{"compound": "CrNi2Al", "space_group": "Pm-3m, no. 221", "method": "PBEsol", "remark": "not the ground state", "unit-cell edge length a [Å]": 5.715, "density ρ [g/cm3]": 6.987, "average distance from each atom to its closest neighbor [Å]": 2.458}
{"compound": "Ta3B4", "space_group": "Immm, no. 71", "system": "-1.5% uniaxial strain along [001]", "method": "r2SCAN", "unit-cell edge length a [Å]": 3.142, "b [Å]": 3.306, "c lattice constant [Å]": 13.81, "density ρ [g/cm3]": 13.57, "average distance from each atom to its closest neighbor [Å]": 2.054, "shortest bond length from B to its first coordination sphere [Å]": 1.773, "experiment": "Ta3B4 (Immm): a = 3.133 Å (on the paper's own axes); unstrained Ta3B4 (δ, orthorhombic, Immm): density 13.6 g/cm³ (theoretical density)"}
{"compound": "Pt4NiCu5", "space_group": "P4/mmm, no. 123", "system": "-1% biaxial strain in the (001) plane", "method": "r2SCAN", "unit-cell edge length a [Å]": 2.721, "c lattice constant [Å]": 17.54, "density ρ [g/cm3]": 14.80, "average distance from each atom to its closest neighbor [Å]": 2.584, "shortest bond length from Cu to its first coordination sphere [Å]": 2.456, "first-shell Cu bond distance (max.) [Å]": 3.054}
{"compound": "sulfur (S)", "space_group": "R-3m, no. 166", "method": "r²SCAN+D3(BJ)", "remark": "doubtful", "unit-cell edge length a [Å]": 5.629}
{"compound": "NbSn", "space_group": "I4/mmm, no. 139", "method": "r2SCAN", "unit-cell edge length a [Å]": 3.462, "c lattice constant [Å]": 15.07, "density ρ [g/cm3]": 7.784, "average distance from each atom to its closest neighbor [Å]": 2.880, "shortest bond length from Sn to its first coordination sphere [Å]": 2.915, "first-shell Sn bond distance (max.) [Å]": 3.034}
{"compound": "MnFe7", "space_group": "I4/mmm", "method": "PBEsol", "unit-cell edge length a [Å]": 3.941, "c lattice constant [Å]": 11.12, "density ρ [g/cm3]": 8.577, "average distance from each atom to its closest neighbor [Å]": 2.407}
{"compound": "Pt6GaSn", "space_group": "Fm-3m, no. 225", "system": "at 9 GPa", "method": "r2SCAN", "unit-cell edge length a [Å]": 7.852, "density ρ [g/cm3]": 18.65, "average distance from each atom to its closest neighbor [Å]": 2.776, "shortest bond length from Pt to its first coordination sphere [Å]": 2.776, "first-shell Pt bond distance (max.) [Å]": 2.776, "volume change [%]": -3.469}
{"compound": "Rh4CuAl5", "space_group": "P4/mmm", "system": "-2.4% biaxial strain in the (001) plane", "method": "r2SCAN", "unit-cell edge length a [Å]": 2.893, "c lattice constant [Å]": 15.33, "density ρ [g/cm3]": 7.893, "average distance from each atom to its closest neighbor [Å]": 2.555, "shortest bond length from Rh to its first coordination sphere [Å]": 2.555, "first-shell Rh bond distance (max.) [Å]": 2.563}
{"compound": "Li3Zn", "space_group": "Fm-3m, no. 225", "method": "PBEsol", "unit-cell edge length a [Å]": 6.335, "density ρ [g/cm3]": 2.252, "average distance from each atom to its closest neighbor [Å]": 2.743}
{"compound": "SiO2", "space_group": "P21", "method": "r2SCAN", "unit-cell edge length a [Å]": 4.944, "b [Å]": 8.212, "c lattice constant [Å]": 5.061, "density ρ [g/cm3]": 2.224, "average distance from each atom to its closest neighbor [Å]": 1.608, "∠(a, c) of the conventional cell [degrees]": 119.2, "experiment": "SiO2 (amorphous, fused quartz glass): density 2.2 g/cm³ (293 K)"}
{"compound": "MoReS4", "space_group": "P-6m2", "method": "rev-vdW-DF2", "unit-cell edge length a [Å]": 3.175, "c lattice constant [Å]": 12.14, "density ρ [g/cm3]": 6.428, "average distance from each atom to its closest neighbor [Å]": 2.408}
{"compound": "Cs2InF5", "space_group": "P4/mmm, no. 123", "system": "-0.75% biaxial strain in the (001) plane", "method": "HSE06", "unit-cell edge length a [Å]": 6.714, "c lattice constant [Å]": 4.273, "density ρ [g/cm3]": 4.101, "average distance from each atom to its closest neighbor [Å]": 2.355, "shortest bond length from Cs to its first coordination sphere [Å]": 3.209, "first-shell Cs bond distance (max.) [Å]": 3.357}